First-principles data

| Compound | Symmetry | Case | Functional | Remark | Result | experimental value |
|---|---|---|---|---|---|---|
| Bi5SbSeTe8 | P1, No. 1 | neutral tellurium-on-bismuth antisite (site 4 of 5), cell size N_atoms = 30 | PBE+D3(BJ) | - | mean radial shift ⟨Δr⟩ of the defect's first neighbours (negative if inward) -0.011 Å; largest host-atom relaxation distance 0.123 Å | - |
| CaF2 | Pnma | (010) surface, 7.1 Å film | HSEsol | - | calculated direct band gap 8.481 eV | bulk CaF2 (Fm-3m): smallest direct gap = 12.1 eV (far-UV reflectance) |
| HfTiCu2Ge2 | I4mm, No. 107 | (100) facet, thickness t = 3.7 Å | DFT (PBEsol) | - | near-Fermi-level density of states (DOS, window half-width ≈ 0.2 eV) 0.918 states/eV per atom | - |
| CoAuAgGa | P4mm, No. 99 | - | PET-OMat-S (machine-learned potential) | without LO-TO splitting | top zone-centre optical mode 219 1/cm | - |
| RbBiO3 | Pm-3m | - | DFT-LDA | - | bulk modulus 95 GPa | - |
| Mn2SbBi | P-6m2 | (11-20) surface, 4.2 Å film | PW91 | - | near-Fermi-level density of states (DOS, window half-width ≈ 0.2 eV) 0.678 states/eV per atom; near-EF spin polarization 3.35 %; maximum spin magnetic moment on a single atom 3.391 μ_B | - |
| NaFeAs | P4/nmm | (100) surface, 5.9 Å film | DFT (PBE) | doubtful | near-Fermi-level density of states (DOS, window half-width ≈ 0.2 eV) 1.282 states/eV per atom | - |
| alpha-molybdenum trioxide | - | 2D sheet, 1-layer slab | DFT (PBE) | - | valence band maximum below the vacuum level 8.45 eV | MoO3 (Pnma): ionisation energy = 9.5 eV |